Computed values

crystal; space group; theory; cell volume per atom [Å³/atom]; experimental value
monoclinic In-Ga-Sn compound In2Ga5Sn2; C2/m, no. 12; r²SCAN; 22.2; -
rhombohedral Ti3TaC2N2; R-3m, no. 166; r²SCAN; 10.1; -
B2 ZrCo; Pm-3m; r²SCAN; 16.5; volume 16.09 Å³/atom (diffraction)
monoclinic Na2Mg3H8 (sodium magnesium hydride); C2/m, no. 12; r²SCAN; 12.2; -
cubic Ba4Cu3TiO9 (barium copper titanium oxide); Pm-3n, no. 223; r²SCAN; 14.4; -
Al2SbO6; P42/mnm; r²SCAN; 9.8; -
Tl4Bi3InS8; R-3m; r2SCAN+rVV10; 26.1; -
Sc4FeZn; C2/c; r²SCAN; 20.6; -
tetragonal SrAu2Ge2 (strontium gold germanide); P4/nmm, no. 129; r²SCAN; 21.5; SrAu2Ge2 (I4/mmm): volume 21.05 Å³/atom (diffraction)
monoclinic KUCl5 (potassium uranium chloride); C2/c, no. 15; r2SCAN+U; 35.1; -
monoclinic V2BrCl3; C2/m, no. 12; r2SCAN+U+rVV10; 22.9; -
cubic Sc-Ga compound ScGa; Pm-3m, no. 221; r²SCAN; 18.6; ScGa (Cmcm): volume 19.98 Å³/atom (diffraction)
orthorhombic PuRuB2 (plutonium ruthenium boride); Pnma, no. 62; r²SCAN; 12.5; -
tetragonal Nb2VGe2 (niobium vanadium germanide); P4/mbm, no. 127; r²SCAN; 16.0; -
hexagonal SrPt3Si2 (strontium platinum silicide); P63/mmc, no. 194; r²SCAN; 18.6; -
Sc6SnSe3S2; C2/m; r²SCAN; 20.4; -